formula & space group & system & method & theoretical bandgap energy [eV] & measured \\
\hline
rock-salt zirconium nitride & - & (001) plane strained biaxially by +2.4%, remaining dimensions unchanged & DFT-r2SCAN & 0.00 & unstrained ZrN (Fm-3m): band gap 0 eV (a metal, no gap) \\
L12 TiNi3 & No. 221 & - & DFT-r2SCAN & 0.00 & - \\
monoclinic AlGa3O6 & No. 8 & (010) plane strained biaxially by +2%, remaining dimensions unchanged & TPSS & 2.50 & Al0.5Ga1.5O3 (alloy, monoclinic beta, C2/m): band gap 5.15 eV (film, XPS energy loss onset) \\
KLaTe2 & R-3m & -2% uniaxial strain along [1-100] & DFT-PBEsol & 1.37 & - \\